crystal	space group	theory	volume [Å³/atom]	lab value
YBi2O4I	P4/mmm, no. 123	r2SCAN	19	volume = 18.14 Å³/atom (diffraction)
Tl4SnS3	I4cm, no. 108	r2SCAN+rVV10	27	Tl4SnS3 (P4/ncc): volume = 27.26 Å³/atom (diffraction)
Pb2ZnTeO6	R3m, no. 160	r2SCAN	13	-
Bi2Sn3Se6	C2/m, no. 12	r2SCAN+rVV10	29	-
TlSc5Te8	C2/m, no. 12	r2SCAN+rVV10	31	-
K2AgPS4	I-4	r2SCAN	26	-
ordered Ba0.5Sr0.5TiO3	Pmm2, no. 25	r2SCAN+rVV10	12	-
PtCdGe	F-43m, no. 216	r2SCAN	20	-